AgBi2S3Br in P21/m by GGA-PBEsol → volume per atom 23 Å³/atom
NiSe in No. 131, uniaxial [001] strain of -3% by PET-OMat-S (machine-learned potential) → volume per atom 19 Å³/atom; vs experiment: unstrained NiSe (P63/mmc): volume = 15.51 Å³/atom (diffraction)
VTaGe4 in No. 26 by r²SCAN → volume per atom 16 Å³/atom
BaAl4 in No. 139 by GGA-PBE → volume per atom 24 Å³/atom
Sn2ZnO3 in No. 129, under 2 GPa by PBE+D3(BJ) → volume per atom 16 Å³/atom
MnGa4 in No. 229, +1.2% equibiaxial strain in (001) by GGA-PBEsol → volume per atom 17 Å³/atom
InGa3Al2N6 in No. 6, uniaxial [010] strain of +2% by GGA-PBEsol → volume per atom 12 Å³/atom
GeSi2 in No. 8 by GFN1-xTB (tight binding) → volume per atom 23 Å³/atom